ZrTaW8 (space group P-1); GGA-PBEsol; lowest zone-center optical phonon frequency (negative if imaginary) 129.1 cm^-1
ZrPt2S3Se3 (space group Cm); DFT-LDA (remark: doubtful: it includes the strain energy of another functional's geometry); formation enthalpy -0.79 eV/atom
GeSb4Se7 (space group P-3m1); r2SCAN+rVV10; unit cell dimension a 4.017 Å; lattice parameter c 22.53 Å; crystal density 5.869 g/cm3; nearest-neighbor distance averaged over all atoms 2.810 Å; minimum first-shell distance around Sb 2.785 Å; maximum first-shell bond length around antimony 2.998 Å
Rh4Sn3Pb5 (space group P-43m), +2.4% uniaxial strain along [110]; GGA-PBEsol; mean atomic volume 22.9 Å3/atom
TiN (space group P6_3/mmc), started as NiAs type; r²SCAN; in-plane ρ0 × λ (⊥ c) 18.46 10⁻¹⁶ Ω m²; ρ0λ along c 6.218 10⁻¹⁶ Ω m²; relative energy (rocksalt phase = 0) 232.7 meV per atom
ZnHgSe2 (space group P3m1); SOGGA11; average electron effective mass 0.08 m0
Sc2InGaN4 (space group P3m1), +1.6% uniaxial strain along [0001]; GW (G₀W₀@r2SCAN); calculated smallest valence-to-conduction band gap at the same k-point 2.426 eV
ZrIr2Pt (space group P4/mmm); r²SCAN (remark: without LO-TO splitting); maximum zone-center phonon frequency (no LO-TO splitting) 202 cm^-1
PdPtGeSi (space group Pmc2_1); MACE-MPA-0 (machine-learned potential); VRH shear modulus G 51.49 GPa; VRH-averaged elastic modulus E 138.2 GPa; νH 0.342; polycrystalline P-wave velocity 4.500 km/s; speed of sound (shear waves, polycrystal) 2.206 km/s; Debye temperature from elastic constants 294.1 K
PtSn2 (space group I4/mcm); HSEsol+SOC; mean atomic volume 20.2 Å3/atom [measured: PtSn2 (Fm-3m): volume 22.25 Å³/atom (diffraction)]
TiTaAl2 (space group Cmmm); BEEF-vdW; calculated energy gap 0.00 eV
Na2HgBr4 (space group Cmmm); r²SCAN (remark: doubtful); reciprocal of the direction-averaged inverse hole effective mass 1.659 m0